Simulation summary

Crystal  Symmetry  Case  measured  Method  Remark  Result
monoclinic HfSe12Zr3  Cm, #8  +1.5% uniaxial deformation along [010]  -  r²SCANh  -  calculated Eg (direct) 1.596 eV
monoclinic C6F6  P2_1/c, #14  -  -  HSE06+D3(BJ)  -  calculated Eg (direct) 4.828 eV
CsKInBi  R3m  -  -  HSE06 hybrid DFT  -  calculated Eg (direct) 0.970 eV; directionally averaged hole effective mass (harmonic mean) 0.573 m_e
rhombohedral AuBr6Cu  R-3, #148  -  -  r²SCAN0  doubtful  calculated Eg (direct) 1.078 eV
orthorhombic CTe2  Pbcn, #60  -  -  HSEsol  -  calculated Eg (direct) 1.337 eV
tetragonal Br2CsNa  P4/nmm, #129  (001) biaxial strain, ε = +0.75%  -  optB88-vdW  -  calculated Eg (direct) 4.008 eV
MoSSe  -  atomically thin sheet  -  DFT-LDA  -  calculated Eg (direct) 1.746 eV
trigonal AlB2N2P  P3m1, #156  pressure: 2 GPa  -  ωB97X  -  calculated Eg (direct) 6.698 eV
orthorhombic C4H3F2N  Pbca, #61  -  -  HSE06+D3(BJ)  -  calculated Eg (direct) 4.678 eV
Ta2O5  C2/m  +1.5% shear strain between [001] and [010]  unstrained Ta2O5 (Amm2): band gap = 4.0 eV (powder, diffuse reflectance)  HSE06 hybrid DFT  -  calculated Eg (direct) 4.881 eV; median optical excitation energy 9.636 eV; total energy per atom referenced to zero strain 0.297 meV/atom; stress in shear 0.352 GPa
rhombohedral Be2MgS5Zn2  R3m, #160  (10-10) biaxial strain, ε = -2%  -  GAM  -  calculated Eg (direct) 3.360 eV
monoclinic Ba4MgSi4Sr3  Pm, #6  -  -  r²SCAN0  -  calculated Eg (direct) 1.291 eV